DFT results

cubic strontium titanate, under uniaxial strain of -1% in the [001] direction by PBEsol => atomic volume 11.8 Å^3/atom; vs measured: unstrained SrTiO3 (Pm-3m): volume 11.91 Å³/atom (diffraction)
GaB2P3 (I-4m2) by MS2 => atomic volume 14.3 Å^3/atom
ordered Sn0.4Ge0.6S0.2Se0.8 (Cm) by r²SCAN => minimum distance from Ge to its nearest neighbors 2.429 Å, distance from Ge to its farthest first-shell neighbor 3.426 Å
Ca3LaTaAl3O12 (Amm2) by MACE-MPA-0 (machine-learned potential) (remark: without LO-TO splitting) => highest Γ-point phonon frequency 827 cm-1
Al3B5N8 (Cm), under uniaxial strain of -2% in the [100] direction by GLLB-SC => directional harmonic mean hole mass ⟨1/mh*⟩⁻¹ 0.768 m0
ZrNb2MoN4 (P3m1) by LDA => calculated band-gap energy 0.00 eV
10H-silicon carbide (P3m1), (0001) plane strained biaxially by +1.2% by GFN1-xTB (tight binding) => total energy per atom referenced to zero strain 4.887 meV atom⁻¹, direction-averaged in-plane stress σip (positive for tension) 5.665 GPa
ordered Ge0.25Si0.75O2 (Cmmm), (001) plane strained biaxially by -1.6% by PBEsol => atomic volume 8.1 Å^3/atom
Ba2PbZr3O9 (P4/mmm) by PBEsol (remark: doubtful) => directional harmonic mean hole mass ⟨1/mh*⟩⁻¹ 1.626 m0
molybdenum ditelluride (MoTe2), 2D form, isotropic in-plane strain of -1.6% by PBE => electron work function 4.33 eV
PbSiCSn (P3m1) by r²SCAN => electronic density of states near the Fermi level (within about 0.4 eV) 0.343 states/eV per atom
Li2MnNb3O8 (R3m) by HSE06 => maximum spin magnetic moment on a single atom 4.362 μB
MgPtZn (Imma) by PBEsol => electronic density of states near the Fermi level (within about 0.2 eV) 0.310 states/eV per atom
CaMgCl4 (C2/m), under uniaxial strain of -1% in the [010] direction by PBE+D3(BJ) => distance from Cl to its farthest first-shell neighbor 2.740 Å, average Poisson strain 0.279 %
double perovskite Ba2ZnMoO6 by PBEsol => calculated min. direct gap 2.382 eV
Li6NCl3 (I4/m) by PBE => electron band mass 0.43 m0